{"compound": "manganese oxyhydroxide (MnO(OH))", "space_group": "P2₁", "method": "r²SCAN", "formation energy from the elements [eV/atom]": -1.68, "experiment": "MnO(OH) (monoclinic, P21/c): formation enthalpy = -577 kJ/mol, or -1.5 eV/atom (298 K)"}
{"compound": "molybdenum trioxide (MoO₃)", "space_group": "Pm", "method": "r²SCAN+rVV10", "formation energy from the elements [eV/atom]": -2.05, "experiment": "MoO3 (orthorhombic MoO3 type, Pnma): formation enthalpy = -180.3 kcal/mol (298 K)"}
{"compound": "LuInN₂", "space_group": "I4₁/amd", "method": "HSEsol", "formation energy from the elements [eV/atom]": -0.91}
{"compound": "ScCoGaAl₄", "space_group": "P4/mmm", "method": "r²SCAN", "formation energy from the elements [eV/atom]": -0.49}
{"compound": "LuPaRh2", "space_group": "P21/m", "method": "r²SCAN", "formation energy from the elements [eV/atom]": -0.93}
{"compound": "KMoO₃", "space_group": "Pm3̄m", "method": "r²SCAN", "formation energy from the elements [eV/atom]": -2.23}
{"compound": "K₃Rh₈As₄Te₄", "space_group": "I4/mmm", "method": "r²SCAN+rVV10", "formation energy from the elements [eV/atom]": -0.54}
{"compound": "ordered ScIn₀.₅Ga₀.₅", "space_group": "Pmmm", "method": "r²SCAN", "formation energy from the elements [eV/atom]": -0.57}
{"compound": "Lu2Hf5O13", "space_group": "P1", "method": "r²SCANh", "formation energy from the elements [eV/atom]": -3.83}
{"compound": "germanium-II", "method": "HSE06", "formation energy from the elements [eV/atom]": 0.33}
{"compound": "Lu₄Ni₃O₉", "space_group": "P1̄", "method": "r²SCAN", "formation energy from the elements [eV/atom]": -2.73}
{"compound": "indium oxybromide (InOBr)", "space_group": "Pmmn", "method": "r²SCAN+rVV10", "formation energy from the elements [eV/atom]": -1.51}
{"compound": "CaCuScS₃", "space_group": "P2₁/m", "method": "HSEsol", "formation energy from the elements [eV/atom]": -1.78}
{"compound": "Li₂EuGeSe₄", "space_group": "I4̄2m", "method": "r²SCAN", "formation energy from the elements [eV/atom]": -1.28}
{"compound": "potassium tantalate (KTaO₃)", "space_group": "Pm3̄m", "method": "r²SCAN", "formation energy from the elements [eV/atom]": -2.93, "experiment": "formation enthalpy = -1408 kJ/mol (perovskite, powder, calorimetry)"}
{"compound": "Cs₃TaS₄", "space_group": "Cmc2₁", "method": "r²SCAN", "formation energy from the elements [eV/atom]": -1.51}
{"compound": "magnesium metastannate (MgSnO₃)", "space_group": "R32", "method": "r²SCANh", "formation energy from the elements [eV/atom]": -2.30}
{"compound": "Tc2Al5", "space_group": "P4/mbm", "method": "r²SCAN", "formation energy from the elements [eV/atom]": -0.30}
{"compound": "Li₂MnIn", "space_group": "Fm3̄m", "method": "r²SCAN", "formation energy from the elements [eV/atom]": -0.15}
{"compound": "Ca₂FeTaO₆", "space_group": "Fm3̄m", "method": "r²SCAN+U", "formation energy from the elements [eV/atom]": -2.92}
{"compound": "Cs₄NiSn₄", "space_group": "C2/c", "method": "r²SCAN", "formation energy from the elements [eV/atom]": -0.29}
{"compound": "Mn₂RuO₄", "space_group": "P4₁", "method": "r²SCAN", "formation energy from the elements [eV/atom]": -1.65}
{"compound": "Pb₂SnTaSe₂", "space_group": "P6̄m2", "method": "r²SCAN", "formation energy from the elements [eV/atom]": -0.43}
{"compound": "W₂Pt₄Sb", "space_group": "P4/mmm", "method": "r²SCAN", "formation energy from the elements [eV/atom]": -0.26}
{"compound": "Li₂Mn(OH)₆", "space_group": "P3̄", "method": "r²SCAN+rVV10", "formation energy from the elements [eV/atom]": -1.53}
{"compound": "zinc titanium nitride (ZnTiN₂)", "space_group": "P3m1", "method": "HSE06", "formation energy from the elements [eV/atom]": -0.92}
{"compound": "TaSbO₄", "space_group": "Pnna", "method": "r²SCAN", "formation energy from the elements [eV/atom]": -2.42}
{"compound": "CsCaSb", "space_group": "P4/nmm", "method": "r²SCANh", "formation energy from the elements [eV/atom]": -1.05}
{"compound": "lithium permanganate (LiMnO₄)", "space_group": "Cmcm", "method": "r²SCAN", "formation energy from the elements [eV/atom]": -1.50}
{"compound": "Ba3Mg4Cu2Ge6", "space_group": "I4/mmm", "method": "r²SCAN", "formation energy from the elements [eV/atom]": -0.48}
{"compound": "BaB2O4", "space_group": "Pbcn", "method": "r²SCAN+rVV10", "formation energy from the elements [eV/atom]": -2.92}
{"compound": "CrMoF₆", "space_group": "Fm3̄m", "method": "r²SCAN+U", "formation energy from the elements [eV/atom]": -2.89}